{"formula": "WTiSi", "sg": "Pnma, No. 62", "xc": "PBEsol", "volume [Å³/atom]": 14.9}
{"formula": "ZrPbO3", "sg": "P21/c, No. 14", "measured": "ZrPbO3 (Pbam): volume = 14.27 Å³/atom (100 K, diffraction)", "xc": "MACE-MPA-0 (machine-learned potential)", "volume [Å³/atom]": 15.5}
{"formula": "Ca2LaInSe4", "sg": "P2/m", "xc": "WC", "volume [Å³/atom]": 27.7}
{"formula": "Co2AlSi", "sg": "P4/mmm", "xc": "PBEsol", "volume [Å³/atom]": 10.9}
{"formula": "Nb4HgAlC2", "sg": "Amm2", "xc": "r²SCAN", "volume [Å³/atom]": 15.2}
{"formula": "MnKCl3", "sg": "P4/mbm, No. 127", "xc": "PBEsol", "remark": "not the ground state", "volume [Å³/atom]": 23.9}
{"formula": "Hf4CrN4", "sg": "I4/m", "xc": "r²SCAN", "volume [Å³/atom]": 12.2}
{"formula": "GaIn3Zn2Mg12", "sg": "P-6, No. 174", "xc": "r²SCAN", "volume [Å³/atom]": 20.9}
{"formula": "ordered W0.25Mo0.75", "sg": "Fm-3m, No. 225", "xc": "optB88-vdW", "volume [Å³/atom]": 15.8}
{"formula": "TaMo5", "sg": "P-3m1", "xc": "MACE-MPA-0 (machine-learned potential)", "volume [Å³/atom]": 16.1}
{"formula": "AgGeSeS2", "sg": "C2/m", "xc": "r2SCAN+D3(BJ)", "volume [Å³/atom]": 23.0}
{"formula": "Pd2Co8Fe3", "sg": "C2/m, No. 12", "xc": "PBEsol", "volume [Å³/atom]": 11.3}
{"formula": "Ni4PtPdB2", "sg": "Pm, No. 6", "xc": "PBEsol", "volume [Å³/atom]": 10.2}
{"formula": "Pt3Ti2NiAl9", "sg": "R3", "xc": "SevenNet-l3i5 (machine-learned potential)", "volume [Å³/atom]": 16.5}
{"formula": "MgPt4Ni3Pd", "sg": "Fmm2", "xc": "MACE-MPA-0 (machine-learned potential)", "volume [Å³/atom]": 14.2}
{"formula": "Cd2Ba2SeS3O16", "sg": "P1, No. 1", "xc": "MACE-MPA-0 (machine-learned potential)", "volume [Å³/atom]": 14.6}
{"formula": "In5Ir2", "sg": "C2/c, No. 15", "xc": "PET-OMAD-S (machine-learned potential)", "volume [Å³/atom]": 20.3}
{"formula": "Al3Ga3ScN7", "sg": "Cm, No. 8", "xc": "r²SCAN", "volume [Å³/atom]": 11.4}
{"formula": "Co3Fe13", "sg": "P4/mmm, No. 123", "xc": "PET-OMat-S (machine-learned potential)", "volume [Å³/atom]": 11.5}
{"formula": "InZn2Hf3", "sg": "P4/mmm, No. 123", "xc": "r²SCAN", "volume [Å³/atom]": 18.9}
{"formula": "Al4Pt2Ru", "sg": "C2/m, No. 12", "xc": "r²SCAN", "volume [Å³/atom]": 15.1}
{"formula": "HgZnLi2Fr2Se4", "sg": "C222, No. 21", "xc": "PET-MAD-S 1.6 (machine-learned potential)", "volume [Å³/atom]": 28.8}
{"formula": "ordered Sr0.25Ca0.75O3", "sg": "C2, No. 5", "xc": "MACE-MPA-0 (machine-learned potential)", "volume [Å³/atom]": 13.1}
{"formula": "Al9NiPt5", "sg": "R3", "xc": "MACE-MPA-0 (machine-learned potential)", "volume [Å³/atom]": 15.8}